Simulation summary

* SrCuTeF (space group P4/nmm, no. 129): r2SCAN+rVV10 net spin moment 0.00 μB per atom
* vanadium monoxide (space group P6_3/mmc, no. 194): r2SCANh V/N 9.8 Å³/atom; vs lab value: VO (Fm-3m): volume = 8.57 Å³/atom (diffraction)
* Ca5Si2N6 (space group C2/m, no. 12), temperature: 300: HSE κL along the highest-κL direction (BTE, HSE06, 300 K) 2.42 W m⁻¹ K⁻¹, average isotopically pure lattice thermal conductivity at 300 K (BTE, HSE06) 1.96 W m⁻¹ K⁻¹, τ_4ph⁻¹/τ_tot⁻¹ for heat-carrying phonons at T = 300 K (HSE06, Boltzmann equation) 14.7 %, phonon mean free path at which the normalized cumulative κL reaches 0.5 (BTE with HSE06, T = 300 K) 2.3 nm, HSE06 lattice thermal conductivity in the a direction at 300 K from the phonon BTE 2.32 W m⁻¹ K⁻¹, HSE06 phonon thermal conductivity in the b direction at 300 K from Boltzmann transport theory 1.60 W m⁻¹ K⁻¹
* Ta4O (space group I4/mmm, no. 139): GGA-PBEsol net spin moment 0.00 μB per atom
* HfBeGe (space group P-6m2, no. 187): r²SCAN ρph(300 K) along the best-conducting direction (r2SCAN) 16.10 micro-ohm cm, resistivity anisotropy ρ_max/ρ_min (r2SCAN) 1.11, phonon contribution to the resistivity at 77 K (Ziman formula, r2SCAN meta-GGA) 2.22 micro-ohm cm, phonon-limited temperature coefficient of resistivity α (r2SCAN, 300 K) 0.403 % per K, τ_Drude (300 K, r2SCAN) 67.7 fs, r2SCAN plasma frequency 2.04 eV
* CdZn3Sb8 (space group C2, no. 5), temperature: 300: r²SCAN lattice thermal conductivity along the most conductive direction at 300 K (BTE, r2SCAN) 4.44 W m⁻¹ K⁻¹, average lattice thermal conductivity κL at 300 K without isotope scattering (Boltzmann transport equation, r2SCAN) 4.13 W m⁻¹ K⁻¹, four-phonon (4ph) share of scattering among the phonons responsible for heat transport at 300 K from the Peierls–Boltzmann equation in r2SCAN 11.4 %, phonon mean free path at 50% cumulative lattice thermal conductivity at 300 K (BTE, r2SCAN) 203.9 nm, κ_lat along the a axis at 300 K from the phonon Boltzmann equation in r2SCAN 4.44 W m⁻¹ K⁻¹, r2SCAN lattice thermal conductivity κL in the b direction at 300 K from the phonon Boltzmann equation 4.34 W m⁻¹ K⁻¹
* PdPo7O16 (space group P1, no. 1): r²SCAN V/N 14.2 Å³/atom
* ZnBe2O3 (space group Cmc21), temperature: 300: Boltzmann equation in PET-MAD, on a structure that the potential relaxed and DFT didn't off-diagonal share of the lattice thermal conductivity at 300 K in an MLIP-based BTE calculation 1.34 %, fractional four-phonon scattering rate Γ4/Γ_tot of heat-carrying phonons at 300 K from the Boltzmann transport equation (BTE) using an ML interatomic potential 4.4 %, phonon mean free path at 50% cumulative lattice thermal conductivity at 300 K (BTE, machine-learning potential) 183.9 nm, lattice contribution to the a-axis thermal conductivity at 300 K (MLFF + BTE) 24.04 W m⁻¹ K⁻¹, lattice thermal conductivity along the b axis at 300 K from the Boltzmann transport equation with a machine-learning potential 30.82 W m⁻¹ K⁻¹, lattice thermal conductivity along the c axis at 300 K (BTE, MLIP) 31.13 W m⁻¹ K⁻¹
* Ca2Zn17 (space group R-3m, no. 166): r2SCAN, from the optical spectrum plasma frequency of the Drude term 4.90 eV
* LiSc3Se4 (space group R-3m): r²SCAN density ρ 4.64 g/cm^3, ΔE vs. competing phases 21 meV/atom, cohesive energy of the solid 4.79 eV/atom, electronic density of states at the Fermi level N(EF) 0.44 per eV per atom
* Al10Si2O19 (space group Pm, no. 6): r²SCAN bulk modulus K 125 GPa; vs lab value: Al5SiO9.5 (alloy, mullite, Pbam): bulk modulus = 171 GPa (single crystal, 298 K, derived from single-crystal elastic constants, Brillouin spectroscopy)
* Cs2ZrTe3 (1 0 0) surface (space group Cmcm, no. 63): r²SCAN ionization potential (IP) 3.63 eV